First-principles data

According to DFT (PBEsol), monoclinic CsRbAuF₆ (Cm) (+2% biaxial strain in the (010) plane) has an energy relative to the unstrained cell of 1.476 meV/atom and a mean in-plane stress, positive in tension of 0.590 GPa. According to HSE12s, orthorhombic Sr₃PdAs₄ (Immm) (+2.4% biaxial strain in the (001) plane, other dimensions held) has an energy relative to the unstrained cell of 11.67 meV/atom and a mean in-plane stress, positive in tension of 2.721 GPa. According to DFT (r2SCAN), cubic lanthanum trialuminide (LaAl₃) (Pm-3m) has a density of 4.168 g/cm³, a mean distance to the nearest neighbour of 3.140 Å, a lattice constant a of 4.441 Å and a shortest distance from Al to another atom of 3.140 Å. In the lab, LaAl3 (P63/mmc) shows a density of 4.12 g/cm³ (X-ray density). According to DFT (PBEsol), orthorhombic ordered Si₀.₂₅Ge₀.₇₅ (Imm2) has a volume of 22.0 Å³/atom. At the PBEsol+D3(BJ) level, NaLiS (P4/nmm) shows a volume of 16.3 Å³/atom. At the PET-OMat-S+D3(BJ) (machine-learned potential) level, triclinic In₄Bi₃SbS₄ (P1) shows a shear modulus (Hill average) of 10.55 GPa, a Young's modulus (Hill average) of 26.64 GPa, a highest zone-centre vibration of the computed cell of 264.8 cm⁻¹, an energy of mixing from InSbS and InBiS in the C2/m structure of 0.108 meV/atom and a Poisson's ratio (Hill average) of 0.263. According to PET-OMat-S (machine-learned potential), tetragonal Zr₂Au (I4/mcm) has a volume of 21.3 Å³/atom. Experimentally, Zr2Au (I4/mmm) has a volume of 20.52 Å³/atom (diffraction). According to hybrid DFT (HSE06), tetragonal tungsten(VI) oxide (WO₃) (P4/nmm) (-1.2% biaxial strain in the (100) plane) has a highest zone-centre vibration of the computed cell of 1088 cm⁻¹, an energy relative to the unstrained cell of 3.027 meV/atom and a mean in-plane stress, positive in tension of -2.964 GPa. According to BEEF-vdW, tetragonal CrMoPd₈ (P4/m) (on the lattice of CrMoNi8) has a calculated band gap of 0.00 eV. According to DFT (PBEsol), CaPtIn5 (P4/mmm) has a volume of 23.2 Å³/atom. According to BEEF-vdW, tetragonal Y₄NbV₃Si₄ (I-42m) (on the lattice of Sc4NbV3Si4) has a calculated band gap of 0.00 eV. At the DFT (PBEsol) level, trigonal RbHgBiCl₆ (P312) shows a bulk modulus of 13 GPa. According to DFT (r2SCAN), tetragonal silver gallium telluride (AgGaTe₂) (I-42d) (-1.5% uniaxial strain along [110]) (remark: without LO-TO splitting) has a highest zone-center phonon frequency of 202 cm-1. At the HSE12 level, ZrSi2-type hafnium disilicide (at 16 GPa) shows a volume of 14.7 Å³/atom. In the lab, HfSi2 (Cmcm) at ambient pressure shows a volume of 16.23 Å³/atom (diffraction). At the DFT (r2SCAN) level, tetragonal B₂NP (P-4m2) (remark: without LO-TO splitting) shows a highest zone-center phonon frequency of 922 cm-1. According to DFT (PBEsol), Ir3Rh (Pm-3m) has a volume of 13.9 Å³/atom.